Calculations on C10H24N2O4 (C2/m) with rVV10 yield a lattice constant a of 11.21 Å, a lattice constant b of 7.689 Å, a lattice constant c of 8.619 Å, a density of 1.157 g/cm³, a mean distance to the nearest neighbour of 1.135 Å and a β of the conventional cell of 114.1 °.
With r²SCAN, we obtain for V2MoAl (P42/mmc) (-1.5% uniaxial strain along [110]) a lattice constant a of 4.796 Å, a lattice constant c of 4.938 Å, a density of 6.576 g/cm³, a mean distance to the nearest neighbour of 2.472 Å, a shortest distance from Mo to its first shell of neighbours of 2.469 Å and a longest distance from Mo to its first shell of neighbours of 2.991 Å.
Calculations on SrCu2Se4 (I41/a) with r²SCAN yield a lattice constant a of 7.728 Å, a lattice constant c of 11.47 Å, a density of 5.145 g/cm³, a mean distance to the nearest neighbour of 2.455 Å, a shortest distance from Se to its first shell of neighbours of 2.338 Å and a longest distance from Se to its first shell of neighbours of 2.410 Å.
With r²SCAN, we obtain for MgZn2InGaO6 (Pm) a lattice constant a of 5.739 Å, a lattice constant b of 3.306 Å, a lattice constant c of 13.91 Å, a density of 5.531 g/cm³, a mean distance to the nearest neighbour of 1.966 Å and a β of the conventional cell of 97.66 °.
With GGA-PBEsol, we obtain for Sc3Ag3VTe8 (R-3m) (at 6 GPa) a lattice constant a of 7.686 Å, a lattice constant c of 21.08 Å, a density of 7.068 g/cm³, a mean distance to the nearest neighbour of 2.787 Å, a shortest distance from Ag to its first shell of neighbours of 2.837 Å and a longest distance from Ag to its first shell of neighbours of 2.851 Å.
In experiments on TeO2 (Pbca), a = 5.464, b = 5.607, c = 12.035 Å (diffraction, on the paper's own axes). In experiments on TeO2 (orthorhombic, Pbca) at ambient pressure, the density is 5.91 g/cm³ (273 K). Calculations on β-TeO2 (Pbca) (at 6 GPa) with HSE06+D3 yield a lattice constant a of 4.991 Å, a lattice constant b of 5.588 Å, a lattice constant c of 11.76 Å, a density of 6.463 g/cm³, a mean distance to the nearest neighbour of 1.906 Å and a shortest distance from Te to its first shell of neighbours of 1.899 Å.
With r²SCAN, we obtain for K8NaLi3P4 (Imm2) a lattice constant a of 4.953 Å, a lattice constant b of 21.25 Å, a lattice constant c of 8.557 Å, a density of 1.772 g/cm³ and a mean distance to the nearest neighbour of 3.060 Å.
With r²SCAN+rVV10, we obtain for Li2MoTe4 (I-42m) (at 3 GPa) a lattice constant a of 6.140 Å, a lattice constant c of 10.44 Å, a density of 5.236 g/cm³, a mean distance to the nearest neighbour of 2.568 Å, a shortest distance from Mo to its first shell of neighbours of 2.532 Å and a longest distance from Mo to its first shell of neighbours of 2.532 Å.
Experimentally, SrCuO2 (P4/mmm) has a = 3.928, c = 3.433 Å. Experimentally, SrCuO2 (Cmcm) has a density of 5.32 g/cm³ (single crystal, X-ray density). Calculations on tetragonal SrCuO2 with r²SCAN yield a lattice constant a of 3.916 Å, a lattice constant c of 3.453 Å, a density of 5.745 g/cm³ and a mean distance to the nearest neighbour of 2.121 Å.
Calculations on Ti6W5Al (Immm) (-3% uniaxial strain along [100]) with r²SCAN yield a lattice constant a of 4.411 Å, a lattice constant b of 6.413 Å, a lattice constant c of 13.48 Å, a density of 10.74 g/cm³, a mean distance to the nearest neighbour of 2.703 Å and a shortest distance from Al to its first shell of neighbours of 2.771 Å.
Calculations on MnFe6Ge6 (P6/mmm) (+2% uniaxial strain along [11-20]) with r²SCAN yield a lattice constant a of 5.014 Å, a lattice constant c of 8.086 Å, a density of 7.692 g/cm³, a mean distance to the nearest neighbour of 2.521 Å, a shortest distance from Mn to its first shell of neighbours of 2.733 Å and a longest distance from Mn to its first shell of neighbours of 3.252 Å.
Experiment gives Ar (P63/mmc) a = 3.761, c = 6.143 Å (hcp, 4 K, metastable). Experiment gives Ar (fcc, Fm-3m) a density of 1.771 g/cm³ (0 K). Calculations on hcp Ar (P63/mmc) with HSE06+D3 yield a lattice constant a of 3.914 Å, a lattice constant c of 6.399 Å, a density of 1.563 g/cm³, a mean distance to the nearest neighbour of 3.914 Å, a shortest distance from Ar to its first shell of neighbours of 3.914 Å and a longest distance from Ar to its first shell of neighbours of 3.917 Å.